Computed values

revPBE gives ordered Ga₀.₅Al₀.₅P (P-4m2) ((001)-plane biaxial strain: +1%) a hole mass (harmonic mean over directions) of 0.291 m_e. r²SCAN gives Cs2AgBiCl6 double perovskite (Fm-3m) (-3.6% biaxial strain in the (111) plane) a hole mass (harmonic mean over directions) of 0.416 m_e, an energy relative to the unstrained cell of 10.96 meV/atom and a mean in-plane stress, positive in tension of -1.523 GPa. r²SCAN predicts that GaAlO₃ (R3c) (+1% biaxial (0001) strain at constant perpendicular cell length) has a hole mass (harmonic mean over directions) of 1.586 m_e. r2SCAN+SOC predicts that Ruddlesden–Popper Sr3Ti2O7 (I4/mmm) has a hole mass (harmonic mean over directions) of 1.422 m_e. GLLB-SC predicts that ZrSiC₂ (P3m1) has a hole mass (harmonic mean over directions) of 2.316 m_e. DFT-LDA predicts that GeZrO₃ (I4/m) (pressurized to 0.5 GPa) has a hole mass (harmonic mean over directions) of 1.650 m_e. r²SCAN gives Ag₂ScAlO₄ (P-3m1) a hole mass (harmonic mean over directions) of 0.810 m_e, a shear modulus (Hill average) of 46.02 GPa, a Young's modulus (Hill average) of 125.3 GPa, an elastic constant C11 of 238.3 GPa and an elastic constant C12 of 84.53 GPa. SCAN predicts that MgCr₂O₄ (Fd-3m) (remark: not the ground state) has a hole mass (harmonic mean over directions) of 2.626 m_e and a largest spin moment on one atom of 2.863 μB. In experiments on MgCr2O4 (Fd-3m), the ordered moment is 2.2 μB (spinel, for Cr). GGA-PBE gives Zn2STe (R3m) a hole mass (harmonic mean over directions) of 0.212 m_e. PBE+U gives CuAgTa₂O₆ (R32) (remark: doubtful) a hole mass (harmonic mean over directions) of 2.747 m_e. GGA-PBE gives Y₂ScInN₄ (R3m) ((0001)-plane biaxial strain: -3%) a hole mass (harmonic mean over directions) of 0.433 m_e, an energy relative to the unstrained cell of 30.84 meV/atom and a mean in-plane stress, positive in tension of -12.66 GPa. GGA-PBEsol predicts that spinel CdAl₂S₄ (Fd-3m) has a hole mass (harmonic mean over directions) of 0.652 m_e. rSCAN gives GaAl6SbAs6 (Cm) (remark: doubtful) a hole mass (harmonic mean over directions) of 0.375 m_e. r²SCAN gives Li₈PbO₆ (R-3) (ε_[0001] = -0.8%, uniaxial) (remark: doubtful) a hole mass (harmonic mean over directions) of 1.599 m_e. r²SCAN gives ZrCoBi (F-43m) (+1.5% biaxial strain in the (110) plane) (remark: doubtful) a hole mass (harmonic mean over directions) of 0.398 m_e. mBJ predicts that Be3ZnS2Se2 (P3m1) has a hole mass (harmonic mean over directions) of 0.619 m_e. r²SCAN gives CdZnSn₄O₁₀ (Amm2) (remark: doubtful) a hole mass (harmonic mean over directions) of 1.253 m_e. GGA-PBEsol predicts that BaSr₂Ti₃O₉ (P-3m1) ((0001)-plane biaxial strain: +1.5%) (remark: doubtful: the result may have an error that comes from the set-up or the analysis) has a hole mass (harmonic mean over directions) of 1.194 m_e. r²SCAN gives KMgF₃ fluoroperovskite (remark: doubtful) a hole mass (harmonic mean over directions) of 2.531 m_e. mBJ predicts that CdPbTe₂ (P3m1) (same cell size and shape as CdHgTe₂) has a hole mass (harmonic mean over directions) of 0.430 m_e. rSCAN gives PbFCl-type BaFCl a hole mass (harmonic mean over directions) of 1.618 m_e. revPBE gives YAl₄BN₆ (P3m1) (remark: doubtful) a hole mass (harmonic mean over directions) of 0.988 m_e. DFT-LDA gives ordered Mg₀.₄Zn₀.₆O (R3m) (pressurized to 4.5 GPa) a hole mass (harmonic mean over directions) of 0.847 m_e. GLLB-SC gives a sheet of HfZrSe4 (-2.4% uniaxial strain in its plane, at right angles to a shortest lattice vector) a hole mass (harmonic mean over directions) of 0.195 m_e.